Computed values

formula  symmetry  measured  functional  remark  result
In₄CdP₄Se  R3m  -  r²SCAN  -  density 4.887 g/cm³; mean distance to the nearest neighbour 2.554 Å; lattice constant a 4.195 Å; lattice constant c 51.81 Å; mean distance from the In site to its 4 nearest neighbours 2.565 Å
Hg₄BeS₅  I4̄  -  HSE  -  density 7.022 g/cm³; mean distance to the nearest neighbour 2.339 Å; lattice constant a 8.969 Å; lattice constant c 5.712 Å; mean distance from the S site to its first shell of neighbours 2.339 Å
Mg3HfZrTiN6  C2  -  r²SCAN  -  density 6.060 g/cm³; mean distance to the nearest neighbour 2.159 Å; lattice constant a 5.435 Å; lattice constant b 9.421 Å; lattice constant c 5.390 Å; β of the conventional cell 109.5 °
InCu₄Fe  F4̄3m  -  GGA-PBEsol  not the ground state  density 8.944 g/cm³; mean distance to the nearest neighbour 2.538 Å; lattice constant a 6.808 Å; mean distance from the Fe site to its 16 nearest neighbours 2.853 Å
Ag₃Cu₂Sr  R3m  -  r²SCAN  -  density 7.782 g/cm³; mean distance to the nearest neighbour 2.769 Å; lattice constant a 5.614 Å; lattice constant c 12.62 Å; mean distance from Ag to its 6 nearest neighbours 2.757 Å; mean distance from Cu to its 6 nearest neighbours 2.858 Å
AuC₂N₃  Cmcm  -  HSE06+D3  -  density 4.787 g/cm³; mean distance to the nearest neighbour 1.312 Å; lattice constant a 3.552 Å; lattice constant b 6.179 Å; lattice constant c 16.63 Å; mean distance from the Au site to its 2 nearest neighbours 1.954 Å
GaAgHf  P6̄m2  -  r²SCAN  -  density 11.05 g/cm³; mean distance to the nearest neighbour 2.722 Å; lattice constant a 4.468 Å; lattice constant c 3.095 Å; mean distance from the Ag site to its 3 nearest neighbours 2.579 Å
Mg₂SrPAs  I4mm  -  r²SCAN  -  density 3.422 g/cm³; mean distance to the nearest neighbour 2.762 Å; lattice constant a 4.200 Å; lattice constant c 13.32 Å; mean distance from the Mg site to its 4 nearest neighbours 2.609 Å
TiAu4  I4/mmm  -  GGA-PBEsol  -  density 15.52 g/cm³; mean distance to the nearest neighbour 2.728 Å; lattice constant a 6.861 Å; lattice constant c 3.800 Å; mean distance from the Ti site to its 8 nearest neighbours 2.728 Å
Ga2BiSb  P-4m2  -  r²SCAN  -  density 6.417 g/cm³; mean distance to the nearest neighbour 2.691 Å; mean distance from Sb to its 4 nearest neighbours 2.678 Å; mean distance from Bi to its 4 nearest neighbours 2.729 Å
La₂H₂ClI₃  P3m1  -  HSE06+D3  -  density 5.048 g/cm³; mean distance to the nearest neighbour 2.784 Å; lattice constant a 4.167 Å; lattice constant c 15.23 Å; mean distance from the La site to its 3 nearest neighbours 2.406 Å
strontium orthovanadate  R3̄m  a = 5.62, c = 20.113 Å (powder, 295 K, X-ray diffraction)  HSE  -  density 4.459 g/cm³; mean distance to the nearest neighbour 1.873 Å; lattice constant a 5.635 Å; lattice constant c 20.02 Å; mean distance from Sr to its 6 nearest neighbours 2.646 Å
PtIrNb₆  Pm3̄  -  r²SCAN  -  density 11.43 g/cm³; mean distance to the nearest neighbour 2.643 Å; lattice constant a 5.159 Å; mean distance from Pt to its 12 nearest neighbours 2.888 Å; mean distance from Ir to its 12 nearest neighbours 2.880 Å
Al2Ga2PAsSb2  Amm2  -  r²SCAN  -  density 4.473 g/cm³; mean distance to the nearest neighbour 2.490 Å; lattice constant a 4.145 Å; lattice constant b 8.287 Å; lattice constant c 11.73 Å; mean distance from Ga to its 4 nearest neighbours 2.541 Å
Al₃P₂As  C2/m  -  GGA-PBEsol  -  density 2.757 g/cm³; mean distance to the nearest neighbour 2.346 Å; lattice constant a 13.44 Å; lattice constant b 3.905 Å; lattice constant c 11.19 Å; β of the conventional cell 116.6 °
Hg₂Mg₂Se₃S  Pm  -  HSE  -  density 5.539 g/cm³; mean distance to the nearest neighbour 2.543 Å; lattice constant a 5.995 Å; lattice constant b 4.257 Å; lattice constant c 8.444 Å; β of the conventional cell 90.09 °
Sn₂Sc₆N  Fm3̄m  -  r²SCAN  -  density 4.791 g/cm³; mean distance to the nearest neighbour 2.413 Å; lattice constant a 8.973 Å; mean distance from the N site to its 6 nearest neighbours 2.195 Å
CdHfAs2  R-3m  -  r²SCAN  -  density 8.401 g/cm³; mean distance to the nearest neighbour 2.763 Å; lattice constant a 3.904 Å; lattice constant c 19.80 Å; mean distance from the Cd site to its 6 nearest neighbours 2.857 Å
Bi₃Sr₆I₂Br  C2/m  -  HSE  -  density 5.076 g/cm³; mean distance to the nearest neighbour 3.359 Å; lattice constant a 8.496 Å; lattice constant b 14.71 Å; lattice constant c 8.281 Å; β of the conventional cell 110.0 °
InKSi  P6̄m2  -  r²SCAN  doubtful: two programs disagree under PBEsol  density 3.196 g/cm³
BiRuTa  F4̄3m  -  r²SCAN  -  density 13.26 g/cm³; mean distance to the nearest neighbour 2.713 Å; lattice constant a 6.266 Å; mean distance from the Bi site to its 4 nearest neighbours 2.713 Å
Ge5S4Se  I4/mmm  -  r²SCAN  -  density 4.652 g/cm³; mean distance to the nearest neighbour 2.583 Å; lattice constant a 3.855 Å; lattice constant c 27.41 Å; mean distance from the Ge site to its 6 nearest neighbours 2.731 Å
Pb₃Sr₂BaSe₅S  P1  -  HSE  -  density 6.139 g/cm³; mean distance to the nearest neighbour 3.042 Å; lattice constant a 7.667 Å; lattice constant b 7.668 Å; lattice constant c 7.670 Å; mean distance from S to its 6 nearest neighbours 3.083 Å
GaNiMo  P6̄2m  -  r²SCAN  -  density 9.322 g/cm³; mean distance to the nearest neighbour 2.542 Å; lattice constant a 7.133 Å; lattice constant c 2.721 Å; mean distance from the Mo site to its 11 nearest neighbours 2.700 Å
In₂Ca₂O₅  I4̄2m  -  r²SCAN  -  density 4.902 g/cm³; mean distance to the nearest neighbour 2.143 Å; lattice constant a 5.091 Å; lattice constant c 10.19 Å; mean distance from the Ca site to its 6 nearest neighbours 2.437 Å
AgAlP2Se5S  P1  -  HSE06+D3  -  density 4.417 g/cm³; mean distance to the nearest neighbour 2.251 Å; lattice constant a 6.264 Å; lattice constant b 6.266 Å; lattice constant c 7.134 Å; mean distance from the Al site to its 6 nearest neighbours 2.547 Å
niobium pentoxide  Pmmn  Nb2O5 (phase not stated): density 4.6 g/cm³ (given as specific gravity)  r2SCAN+D3(BJ)  -  density 4.524 g/cm³; mean distance to the nearest neighbour 1.855 Å; lattice constant a 3.815 Å; lattice constant b 12.90 Å; mean distance from Nb to its 5 nearest neighbours 1.968 Å
PtMgSi  P4/nmm  -  GGA-PBEsol  -  density 8.095 g/cm³; mean distance to the nearest neighbour 2.553 Å; lattice constant a 4.063 Å; lattice constant c 6.151 Å; mean distance from the Pt site to its 4 nearest neighbours 2.496 Å
MoSbF₆  R3̄  -  r²SCAN  -  density 4.363 g/cm³; mean distance to the nearest neighbour 2.076 Å
Ta₃ZrGe₂  Fmm2  -  r²SCAN  -  density 12.38 g/cm³; mean distance to the nearest neighbour 2.683 Å; lattice constant a 5.264 Å; lattice constant b 8.964 Å; lattice constant c 8.864 Å; mean distance from the Ge site to its 10 nearest neighbours 2.696 Å
AlGaHgTe₃Se  P1  -  r²SCAN  -  density 5.762 g/cm³; mean distance to the nearest neighbour 2.560 Å; lattice constant a 6.115 Å; lattice constant b 6.147 Å; lattice constant c 7.203 Å; mean distance from Te to its 3 nearest neighbours 2.700 Å
Sn₂Ge₃Se₂TeS₂  Cm  -  GGA-PBEsol  -  density 5.607 g/cm³; mean distance to the nearest neighbour 2.622 Å; lattice constant a 12.73 Å; lattice constant b 5.742 Å; lattice constant c 8.936 Å; β of the conventional cell 133.1 °